DFT results

formula  space group  case  functional  remark  result  measured
Mn5SiO12  P-1, #2  (11-1) face  r2SCAN+U  -  surface energy 1.1 J/m²  -
TaSn  P4/m, #83  -  DFT (r2SCAN)  -  calculated band gap 0.0 eV  -
AcBiOTeS  P4/nmm  -  HSE06 with spin-orbit coupling  -  calculated band gap 0.2 eV  -
Ti2Fe3Al  P63/mmc  (21-30) surface  DFT (r2SCAN)  -  surface energy 2.5 J/m²  -
CaS3O9  C2, #5  -  hybrid DFT (HSE06)  -  net magnetic moment 0.0 μB per atom  -
Zn3Be2O5  P2_1, #4  -  DFT (r2SCAN)  -  formation energy -2.1 eV per atom  -
Sb2SiS5  C2/c, #15  -  r2SCAN+rVV10  -  calculated band gap 2.1 eV  -
RuTaO5  P2/m, #10  -  r2SCAN+rVV10  -  volume 13 Å³ per atom  -
ZnRu2O4  P4_12_12, #92  -  DFT (r2SCAN)  -  density 7.17 g/cm³; cohesive energy 4.76 eV/atom; states at Fermi level 0.169 per eV per atom  -
LaZnPO  P4/nmm  -  hybrid DFT (HSE06)  -  calculated least direct gap 1.43 eV; calculated band gap with spin-orbit coupling 1.39 eV  band gap 1.5 eV (approximate)
TiWN3  Pnma, #62  -  DFT (r2SCAN)  -  net magnetic moment 0.0 μB per atom  -
CaNiIn2O5  Cmcm, #63  -  r2SCAN+U  -  density 5.81 g/cm³; energy above competing phases 225 meV/atom  -
PtO2(NO2)(NO3)  P42  -  r2SCAN+rVV10  -  formation energy -0.3 eV per atom  -
Rb2KP  F-43m, #216  (100) face  DFT (r2SCAN)  may be polar  surface energy 0.5 J/m²  -
Mn3Rh3Si2B  P-62m, #189  (20-21) face  DFT (r2SCAN)  -  surface energy 2.0 J/m²  -
Ba2InF7  Pnma, #62  -  DFT (r2SCAN)  -  volume 16 Å³ per atom  -
Cu2ScO4  C2/c  -  r2SCAN+U  -  density 5.66 g/cm³; energy above competing phases 33 meV/atom  -
ordered Ba0.25Sr0.75AgBi  C2/m, #12  -  r2SCAN+rVV10  -  volume 30 Å³ per atom  -
BaMoO3  R-3m, #166  u: 4.1, double counting: following, bands: pbesol, kelvin: 600  PBEsol+DMFT at 600 K with U = 4.1 eV  -  magnetic ions' share of the states at the poorer edge of the gap by DMFT, taken as 0 if there is no gap or a wide band sets it 0.00 %  -
MgAuInSe2  P3m1  -  r2SCAN+rVV10  -  volume 27 Å³ per atom  -
nickel(II) niobate  P4_2/mnm, #136  -  r2SCAN+U  -  volume 11 Å³ per atom  NiNb2O6 (Pbcn): volume 11.16 Å³/atom (diffraction)
CrTi3N4  Pm-3m, #221  -  DFT (r2SCAN)  -  bulk modulus 284 GPa  -
SnSiSe3  P2_1/m, #11  -  rev-vdW-DF2  -  net magnetic moment 0.0 μB per atom  -
GeV2O4  Fd-3m  -  hybrid DFT (HSE06)  -  calculated least direct gap 1.96 eV  -